Calculated properties

Crystal & Space group & Case & Functional & Remark & Result & experiment \\
\hline
niobium monoarsenide & I4$_1$md, No. 109 & (001) biaxial strain, ε = +2.4% & DFT (r2SCAN) & without LO-TO splitting & highest phonon wavenumber at q = 0 (without LO–TO splitting) 253 1/cm & unstrained NbAs (body-centred tetragonal, non-centrosymmetric (C4v), I41md): highest zone-centre phonon = 275 cm⁻¹ (single crystal, 300 K, Raman spectroscopy) \\
thortveitite (scandium pyrosilicate) & C2/m, No. 12 & +2% equibiaxial strain in (001), other strain components zero & DFT (PBE) & doubtful & hole effective mass m$_h$* harmonically averaged over directions 2.117 m0 & - \\
Zn$_2$CuAg & P4/mmm, No. 123 & uniaxial [110] strain of +1.5% & MACE-MPA-0 (machine-learned potential) & - & energy relative to the unstrained structure 0.480 meV per atom; uniaxial stress (tension positive) 0.737 GPa & - \\
hcp elemental tantalum & - & - & DFT (PBEsol) & - & density ρ 16.59 g/cm^3; nearest-neighbor distance averaged over all atoms 2.867 Å; unit-cell edge length a 2.867 Å; unit-cell parameter c 5.090 Å; mean distance between the tantalum site and the 12 closest atoms 2.951 Å & Ta (cubic, Im-3m): density = 16.6 g/cm³ \\
AlSc$_2$N$_3$ & P$\bar{3}$m1, No. 164 & uniaxial [11$\bar{2}$0] strain of +1% & DFT (r2SCAN) & - & calculated direct band gap 1.739 eV & - \\
WSiC$_2$ & Cm, No. 8 & - & DFT (PBEsol) & - & density of states within about 0.4 eV of the Fermi energy 0.339 states/eV per atom & - \\
AlIn$_5$N$_6$ & Cm, No. 8 & uniaxial [100] strain of +2.25% & DFT-LDA & - & calculated E$_g$ 0.27 eV & - \\
Ta$_2$Sn$_2$Pb$_4$O$_{13}$ & Imm2, No. 44 & - & DFT (PBE) & - & hole effective mass m$_h$* harmonically averaged over directions 1.212 m0 & - \\
AlBNP & P-6m2 & -0.75% biaxial strain in the (0001) plane & PBE+D3(BJ) & - & calculated E$_g$ 0.59 eV & - \\
gamma-titanium monohydride & P4$_2$/mmc, No. 131 & (001) biaxial strain, ε = -1.2% & DFT (PBEsol) & doubtful: the k-mesh, or the interpolation on it, may be too coarse & density of states within about 0.2 eV of the Fermi energy 0.583 states/eV per atom & - \\
SiGe & P$\bar{6}$m2, No. 187 & - & DFT (PBE) & - & mean atomic volume 21.9 Å³/atom & - \\
WSeTe & - & sheet, +1% biaxial strain in its plane & hybrid DFT (HSE06) & - & calculated direct band gap 1.839 eV & - \\
ReWS$_2$Se$_2$ & P$\bar{6}$m2, No. 187 & (0001) biaxial strain, ε = +1.5% & r²SCAN+D3(BJ) & - & out-of-plane strain normal to (0001) -1.333 % & - \\
ScInO$_3$ & P3m1, No. 156 & (11$\bar{2}$0) biaxial strain, ε = -2.4% & vdW-DF-cx & doubtful & hole effective mass m$_h$* harmonically averaged over directions 1.233 m0 & - \\
CdZnSeTe & Pmm2 & - & DFT-LDA & without LO-TO splitting & highest phonon wavenumber at q = 0 (without LO–TO splitting) 192 1/cm & - \\
VTiO$_4$ & P2$_1$/c, No. 14 & - & WC & - & largest local magnetic moment (spin contribution) 0.703 μ_B & - \\